Calculations on ordered MgSe₀.₂₅Te₀.₇₅ (R3m) with TPSS (remark: doubtful: it includes the strain energy of another functional's geometry) yield a formation energy of -1.0 eV atom⁻¹. Calculations on CaMoO₆Sn (P312) with r²SCAN yield a formation energy of -2.3 eV atom⁻¹. With GGA-PBEsol, we obtain for Al₂O₆ScY (R3) a formation energy of -3.3 eV atom⁻¹. Calculations on Pb2SeCTe5 (P3m1) with r²SCAN (remark: doubtful: it includes the strain energy of another functional's geometry) yield a formation energy of 0.4 eV atom⁻¹. Calculations on InS₆Sr₂V (Pmm2) with PET-OMAD-S (machine-learned potential) yield a formation energy of -1.2 eV atom⁻¹. Calculations on MnO₆Sr₂Zr (P4/mmm) with r²SCAN (remark: not the ground state; doubtful: it includes the strain energy of another functional's geometry) yield a formation energy of -3.1 eV atom⁻¹. With SevenNet-l3i5 (machine-learned potential), we obtain for TiCo2Al (P4/mmm) a formation energy of -0.6 eV atom⁻¹. Experimentally, TiCo2Al (Fm-3m) has a formation enthalpy of -220 kJ/mol (powder, 298 K, high-temperature direct synthesis calorimetry). With LDA, we obtain for Na₂NbO₆Ta (R3) (remark: doubtful: it includes the strain energy of another functional's geometry) a formation energy of -2.9 eV atom⁻¹. Calculations on BiCuI₆K₂ (Fm-3m) with GGA-PBE (remark: doubtful: it includes the strain energy of another functional's geometry) yield a formation energy of -0.8 eV atom⁻¹. With GGA-PBE, we obtain for Ag₃Au₂CuSn₂ (Amm2) (remark: doubtful: it includes the strain energy of another functional's geometry) a formation energy of 0.0 eV atom⁻¹. With GGA-PBE, we obtain for O₆PtSnY₂ (R-3) a formation energy of -2.0 eV atom⁻¹. Calculations on PbSi (Fm-3m) with GGA-PBE yield a formation energy of 0.5 eV atom⁻¹. With PBE+U, we obtain for K3CdFe2F9 (P4/mmm) a formation energy of -2.8 eV atom⁻¹. With GGA-PBEsol, we obtain for Fe5Co3Pt2 (P4/mmm) a formation energy of -0.1 eV atom⁻¹. With PET-MAD-S 1.6 (machine-learned potential), we obtain for a sheet of NbS₄Sn a formation energy of -0.6 eV atom⁻¹. With GGA-PBE, we obtain for BiCl₆Cs₂Li (P4/mmm) a formation energy of -1.7 eV atom⁻¹.